CdSn2I6 (C2/m)
functional: HSE06
theoretical band gap: 2.46 eV

ordered Sc₀.₅In₁.₅Ga₃O₆N (P3m1)
functional: HSE06
theoretical band gap: 2.46 eV

Ag₃NaSe₆Ti₂ (P31m)
functional: HSE06
theoretical band gap: 1.07 eV

Al₂O₅Ti (Cc)
functional: HSE06
theoretical band gap: 4.97 eV

F₆NOP (P1)
functional: HSE06
theoretical band gap: 4.84 eV

BiCuSeTe (R3m)
functional: HSE06
theoretical band gap: 0.81 eV

KSnSb (P63mc)
functional: DD-RSH-CAM with spin-orbit coupling
theoretical band gap: 0.73 eV
lab value: band gap 0.54 eV (powder, diffuse reflectance)

Mo2SiSe2S4 (Pc)
functional: G0W0 with spin-orbit coupling
theoretical band gap: 2.00 eV

MgN₂Si (Pmc2₁)
functional: HSE06
theoretical band gap: 4.75 eV
lab value: MgN2Si (Pna21): band gap 5.6 eV (X-ray emission and absorption)

CrFKO₄Zn (P1̄)
functional: HSE06
theoretical band gap: 3.87 eV

FeGa₂O₁₂P₃ (Cmcm)
functional: r2SCAN+U
theoretical band gap: 2.35 eV

Cs₂F₄O₂W (Cm)
functional: HSE06
theoretical band gap: 5.89 eV

Sc4NbV3Ir8Sb8 (P-4)
functional: r2SCAN
theoretical band gap: 0.47 eV

BNi₃ (R3̄c)
functional: r2SCAN
theoretical band gap: 0.00 eV
lab value: BNi3 (Pnma): band gap 0 eV (a metal, no gap)

CaHgO₂ (C2/m)
functional: DD-RSH-CAM with spin-orbit coupling
theoretical band gap: 5.43 eV

RbLuF4 (P21/m)
functional: HSE06
theoretical band gap: 8.73 eV